Li<sub>2</sub>Th<sub>5</sub>Sb<sub>4</sub>O<sub>6</sub> [P4mm] was studied in DFT (r2SCAN), where its volume equals 20 Å³/atom.
Within HSEsol, Na<sub>3</sub>TaSe<sub>4</sub> [I-43m] is found to have a volume of 25 Å³/atom.
Within r2SCAN+D4, As2Cl2F6 [P21/m] is found to have a volume of 18 Å³/atom.
Within r2SCAN+U, K<sub>2</sub>Ni(O<sub>2</sub>)<sub>2</sub> [Immm] is found to have a volume of 18 Å³/atom.
LaCoO<sub>3</sub> [Pnma] was studied in r2SCAN+U, where its volume equals 12 Å³/atom. In experiments on LaCoO3 (Pm-3m), the volume is 11.15 Å³/atom (diffraction).
Within DFT (PBE), ordered Cs<sub>0.5</sub>Rb<sub>0.5</sub>Au [P-3m1] is found to have a volume of 48 Å³/atom.
Within DFT (r2SCAN), Hf<sub>3</sub>Ir<sub>5</sub>B<sub>2</sub> [P4/mbm] is found to have a volume of 14 Å³/atom. Experiment gives it a volume of 14.25 Å³/atom (diffraction).
NiAs-type MnSe [P63/mmc] was studied in DFT (PBE), where its volume equals 19 Å³/atom. Experimentally, MnSe (P63mc) has a volume of 24.70 Å³/atom (diffraction).